At the RPBE level, disodium peroxide (P4_2/mmc, No. 131) shows a volume of 17.6 Å^3/atom. Experiment gives NaO (P-62m) a volume of 12.40 Å³/atom (diffraction).
According to PBE+D3(BJ), tetragonal copper monoiodide has a volume of 25.4 Å^3/atom. When CuI (F-43m) is measured, the volume is 27.74 Å³/atom (diffraction).
At the GFN1-xTB (tight binding) level, Co3Ni2Si10 (Immm, No. 71) ((001)-plane biaxial strain: +3%) shows a volume of 14.4 Å^3/atom.
According to DFT-LDA, Pd3Bi2AlCl2 (I-4m2, No. 119) has a volume of 20.9 Å^3/atom.
According to GFN1-xTB (tight binding), wurtzite InAs (P63mc) has a volume of 28.1 Å^3/atom. In the lab, InAs (F-43m) shows a volume of 27.79 Å³/atom (diffraction).
According to GGA-PBE, rock salt hafnium(III) nitride (Fm-3m, No. 225) has a volume of 11.7 Å^3/atom. Experiment gives it a volume of 11.53 Å³/atom (diffraction).
According to GGA-PBE, LiAuS2 (C2/c, No. 15) has a volume of 20.3 Å^3/atom.
At the PET-OMat-S (machine-learned potential) level, ZnSeO4 (Cmcm) shows a volume of 12.9 Å^3/atom.
At the PBE+D3(BJ) level, ZnO (R-3m) shows a volume of 10.0 Å^3/atom. In experiments on ZnO (P63mc), the volume is 11.90 Å³/atom (293 K, diffraction).
At the GGA-PBE level, HfSiZr2O8 (I-42m, No. 121) shows a volume of 10.9 Å^3/atom.
According to WC, GaAlAsSb (R3m, No. 160) has a volume of 26.0 Å^3/atom.
According to GFN1-xTB (tight binding), ordered AlP0.75Sb0.25 (Amm2, No. 38) has a volume of 22.1 Å^3/atom.
According to rev-vdW-DF2, sodium hexafluorobismuthate (Fm-3m, No. 225) has a volume of 20.6 Å^3/atom. In experiments on NaBiF6 (R-3), the volume is 16.36 Å³/atom (diffraction).
According to GGA-PBEsol, CsCl-type lanthanum monotelluride has a volume of 29.0 Å^3/atom. Experimentally, LaTe (Fm-3m) has a volume of 32.91 Å³/atom (diffraction).
According to GGA-PBEsol, ordered Sc0.6Al0.4N (R-3m, No. 166) ((0001)-plane biaxial strain: -1.2%) has a volume of 9.8 Å^3/atom.
According to MACE-MPA-0+D3(BJ) (machine-learned potential), ordered Sn0.5Si0.5O2 (Ima2, No. 46) has a volume of 23.7 Å^3/atom.
According to Stillinger-Weber (force field), zinc monosulfide (P3m1, No. 156) has a volume of 19.7 Å^3/atom. Experimentally, ZnS (16-layer polytype, P63mc) has a volume of 19.78 Å³/atom (diffraction).
According to DFT-LDA, hcp copper ((11-20)-plane biaxial strain: +3%) has a volume of 11.5 Å^3/atom. In the lab, unstrained Cu (Fm-3m) shows a volume of 11.58 Å³/atom (diffraction).
At the DFT-LDA level, dichromium tritelluride (R-3, No. 148) (+3.6% [0001] uniaxial strain) shows a volume of 22.1 Å^3/atom. Experiment gives unstrained Cr2Te3 (P-31c) a volume of 24.27 Å³/atom (diffraction).
At the PET-MAD-S 1.6+D3(BJ) (machine-learned potential) level, Mo4S3Se4Te (Cm, No. 8) (-1.6% [010] uniaxial strain) shows a volume of 20.0 Å^3/atom.
According to GGA-PBE, BaSrHf2O6 (P4/mmm, No. 123) (under 3 GPa) has a volume of 14.3 Å^3/atom.
According to rev-vdW-DF2, trigonal elemental selenium has a volume of 25.6 Å^3/atom. Experimentally, Se (P3121) has a volume of 27.10 Å³/atom (diffraction).
At the DFT-LDA level, ordered W0.5Mo0.5 (R-3m, No. 166) shows a volume of 15.6 Å^3/atom.
According to DFT-LDA, TiV4Si3 (I4/mcm, No. 140) has a volume of 12.7 Å^3/atom.
According to PET-OMat-S (machine-learned potential), ordered MnS0.5Te0.5 (Pm, No. 6) (-0.75% [100] uniaxial strain) (remark: doubtful: it relaxed to a cell whose proportions differ from the given one's by over 8%) has a volume of 26.3 Å^3/atom.
At the GGA-PBEsol level, MgZnSSe (P3m1, No. 156) shows a volume of 22.4 Å^3/atom.
At the r2SCAN+D3(BJ) level, BiSbSe3 (R3m, No. 160) shows a volume of 28.0 Å^3/atom.
According to WC, fcc iridium (Fm-3m, No. 225) has a volume of 14.2 Å^3/atom. When it is measured, the volume is 14.15 Å³/atom (diffraction).
At the PET-OMat-S (machine-learned potential) level, Sr7CaTi8O24 (Pm-3m, No. 221) ((111)-plane biaxial strain: +1%) shows a volume of 12.4 Å^3/atom.
According to PET-MAD-S 1.6 (machine-learned potential), ZnCdSi2O6 (R3, No. 146) (under 10 GPa) has a volume of 9.2 Å^3/atom.
At the MACE-MPA-0 (machine-learned potential) level, AlIn2N3 (P-3m1, No. 164) shows a volume of 11.5 Å^3/atom.
At the GGA-PBE level, Sc3InO6 (R3, No. 146) shows a volume of 12.3 Å^3/atom.